DFT results

[SevenNet-l3i5 (machine-learned potential)] KLaHf2Se6 (space group P4/mmm): lowest ω_opt(Γ) (< 0 if imaginary) = -68.08 cm⁻¹
[PBEsol] NaVO2 (space group C2/m): unit-cell parameter a = 5.073 Å, unit cell dimension b = 2.905 Å, c = 5.700 Å, density = 4.394 g/cm³, average nearest-neighbour interatomic distance = 2.087 Å, cell angle beta (conventional cell) = 107.6 deg; vs experimental value: a = 5.222, b = 2.975, c = 5.649 Å (powder, 20 K, diffraction, on the paper's own axes)
[PBEsol] SnSi5Ge6 (space group P3m1), +1.5% biaxial strain in the (0001) plane: elastic strain energy = 5.033 meV per atom, direction-averaged in-plane stress σip (positive for tension) = 2.435 GPa
[PBEsol] ZrVCl6 (space group Fm-3m), on the lattice of ZrTaCl6: calculated bandgap = 0.4 eV